crystal, symmetry, theory, formation enthalpy [eV/atom], lab value
trigonal NbO₂F (niobium dioxyfluoride), P3m1, DFT (r2SCAN), -3.05, -
orthorhombic NaLi₄LuSi₂O₈, Pbcm, DFT (r2SCAN), -2.82, -
SbSeI, C2/m, DFT (r2SCAN), -0.35, SbSeI (Pnma): formation enthalpy -22.3 kcal/mol (vapour pressure measurement)
Li4Al3Ge3O12I, P-43n, DFT (r2SCAN), -2.42, -
hexagonal BaSrTh₂N₄, P6₃/mmc, r2SCAN+rVV10, -1.54, -
tetragonal CsCd₂As₂H, I4mm, DFT (r2SCAN), -0.34, -
monoclinic RbAg₃Nb₄O₁₂, Pm, DFT (r2SCAN), -2.22, -
tetragonal LaPt₂CdIn, I4̄m2, DFT (r2SCAN), -0.85, -
orthorhombic FrAcHf₂O₆, Pmn2₁, DFT (r2SCAN), -3.34, -
monoclinic SrBiAlO₄, Cm, DFT (r2SCAN), -2.52, -
AuSbI3Br, P1, DFT (r2SCAN), -0.31, -
monoclinic BaY₂Si₃O₁₀, P2₁/m, DFT (r2SCAN), -3.44, -
Ba2MnZn2As2O2, I4/mmm, DFT (r2SCAN), -1.55, -
rhombohedral SrLaAl₄, R3̄m, DFT (PBEsol), -0.39, -
tetragonal Li₂SrBi₂, I4/mmm, DFT (r2SCAN), -0.74, -
hexagonal LaPd₂H₂, P6/mmm, DFT (r2SCAN), -0.60, -
tetragonal AgGe₂SbTe₄, P4/mmm, r2SCAN+rVV10, -0.02, -
rhombohedral CdNiF₆, R3̄, r2SCAN+U, -1.87, -
tetragonal K₂Zn(CO₃)₂, P4̄, DFT (r2SCAN), -1.67, -
Li2Dy3O(BO3)3, P1, DFT (r2SCAN), -3.13, -
MgSc2S4, Fd-3m, DFT (r2SCAN), -2.06, -
LiPd3H4, Pm-3m, DFT (PBEsol), -0.31, -
pyrochlore thallium niobate, -, DFT (r2SCAN), -2.32, -
Ho2MgTiO6, P21/m, DFT (PBEsol), -3.38, -
cubic Sr₂AgCd, Fm3̄m, DFT (r2SCAN), -0.26, -
tetragonal LaPtGe₃, I4mm, DFT (r2SCAN), -0.80, -
tetragonal BiGa₂Se₄, P4/nnc, r2SCAN+rVV10, -0.63, -
rhombohedral Th₂CTe, R3̄m, vdW-DF3-opt2, -0.88, -
CsKSnClF3, C2/m, r2SCAN+rVV10, -2.56, -
rhombohedral RbICl₂ (rubidium dichloroiodide), R3̄m, r2SCAN+rVV10, -1.31, "RbICl2 (Pnma): formation enthalpy -491.3 kJ/mol, or -1.273 eV/atom (powder, reaction calorimetry with aqueous silver nitrate)"
orthorhombic LiNi₂VO₄, Cmmm, r2SCAN+U, -1.84, -
CsZnGaS3, Amm2, DFT (r2SCAN), -1.13, -